DFT results

We ran HSE06 on V2Mo (P-3m1) and found that its calculated E_g is 0.0 eV.
When post-perovskite MgGeO3 (Cmcm) (-1% biaxial strain in the (100) plane) is calculated with r²SCAN (remark: without LO-TO splitting), the top zone-centre optical mode is 779 cm-1. In experiments on unstrained MgGeO3 (R-3), the highest zone-centre phonon is 722 cm⁻¹ (powder, Raman and infrared spectroscopy).
We ran GGA-PBEsol on Ba2Sr2Ag (P4/mmm) and found that its lowest optical phonon frequency at Γ (imaginary shown as negative) is 33.02 cm-1, its phonon contribution to the basal-plane electrical resistivity at room temperature is 53.03 uOhm cm, its phonon-induced electrical resistivity in the c direction at room temperature is 56.80 uOhm cm, its λ_e-ph is 0.248 and its conduction-electron mean free path at room temperature is 6.660 nm.
When ThSi2-type yttrium disilicide (I41/amd) (biaxial ε_∥ = +3%, (110) plane) is calculated with PET-OMat-S (machine-learned potential), the strain energy per atom is 16.73 meV per atom and the average in-plane stress (tensile positive) is 4.515 GPa.
When Ta2Nb2CN (P-3m1) is calculated with HSE06, the density of electronic states g(E) within roughly 0.2 eV on either side of the Fermi level is 0.307 states/eV per atom, the Hill-averaged shear modulus G_H is 141.4 GPa, the modulus of elasticity (Hill average) is 361.4 GPa, the elastic constant C11 is 476.7 GPa, the elastic constant C12 is 157.2 GPa and the elastic constant C13 is 171.6 GPa.
When ordered Sr0.5Ca0.5ZnSn (P3m1) is calculated with GGA-PBEsol, the lowest optical phonon frequency at Γ (imaginary shown as negative) is 68.61 cm-1.
When 2H-silicon (biaxial ε_∥ = -1%, (11-20) plane) is calculated with GW (G0W0 from r2SCAN), the calculated E_g is 0.8 eV. As measured, unstrained Si (4-layer polytype, P63/mmc) has a band gap of 1.2 eV (optical transmission).
We ran HSE06 on CsLiMnTe2 (I-4m2) (remark: not the ground state) and found that its maximum spin magnetic moment on a single atom is 4.650 μ_B.
When PdSnBi2 (Cmmm) is calculated with r²SCAN, the density of electronic states g(E) within roughly 0.2 eV on either side of the Fermi level is 0.562 states/eV per atom.
We ran r²SCAN on antifluorite magnesium silicide (under 1.5 GPa) and found that its cell parameter a is 6.277 Å, its mass density is 2.060 g/cm3, its average nearest-neighbor distance is 2.718 Å, its distance from silicon to the closest atom in its first coordination shell is 2.718 Å, its maximum distance from Si to its first-shell neighbors is 2.718 Å and its volume change is -2.391 %. Experiment gives Mg2Si (antifluorite, Fm-3m) at ambient pressure a = 6.34 Å and a density of 1.998 g/cm³.
When ordered YClI1.5Br0.5 (P1) (using the Sc2Cl2I3Br cell parameters) is calculated with rVV10, the lowest optical phonon frequency at Γ (imaginary shown as negative) is 44.19 cm-1.
We ran r²SCAN on HfNi2Si2 (I4/mmm) (under 10 GPa) and found that its density of electronic states g(E) within roughly 0.2 eV on either side of the Fermi level is 0.491 states/eV per atom.
When CuAgSe4O10 (P-1) is calculated with vdW-DF-C09, the net magnetic moment μ is 0.0 Bohr magnetons per atom.
When ordered VSe0.75S1.25 (Cm) is calculated with HSE06+D3(BJ), the density of electronic states g(E) within roughly 0.4 eV on either side of the Fermi level is 0.133 states/eV per atom, the spin polarisation in the vicinity of the Fermi level is 53.37 % and the maximum spin magnetic moment on a single atom is 1.304 μ_B.
We ran LDA on VAu3 (P4/mmm) (using the NbAu3 cell parameters) and found that its density of electronic states g(E) within roughly 0.2 eV on either side of the Fermi level is 0.889 states/eV per atom and its Fermi-surface average of v_F is 3.852 10⁵ m/s.
We ran MACE-MPA-0 (machine-learned potential) on Cr5Pb (Cmmm) (on the lattice of V5Pb) and found that its lowest optical phonon frequency at Γ (imaginary shown as negative) is 51.49 cm-1.
When Sc2AlP (Cmcm) is calculated with mBEEF (remark: doubtful: it includes the strain energy of another functional's geometry), the heat of formation is -1.0 eV atom⁻¹.
When Rb2MgI3Cl (Immm) is calculated with r²SCAN, the electron effective mass is 0.44 mₑ.
We ran r²SCAN on Na2SrPbI6 (R3) and found that its static dielectric constant κ is 9.
When L12 titanium trialuminide (Pm-3m) is calculated with GGA-PBEsol, the density of electronic states g(E) within roughly 0.2 eV on either side of the Fermi level is 0.592 states/eV per atom and the Fermi-surface average of v_F is 5.206 10⁵ m/s.
We ran LDA on Ti2Si3 (P63/mmc) and found that its density of electronic states g(E) within roughly 0.2 eV on either side of the Fermi level is 0.461 states/eV per atom.
When Cs2TlInCl4 (P2/m) is calculated with mTASK, the electron effective mass is 0.80 mₑ.
We ran rSCAN on ordered Sr0.5Ca0.5Br (R-3m) and found that its calculated E_g is 0.0 eV.
When Fe2Al (P-3m1) is calculated with r²SCAN, the net magnetic moment μ is 1.6 Bohr magnetons per atom.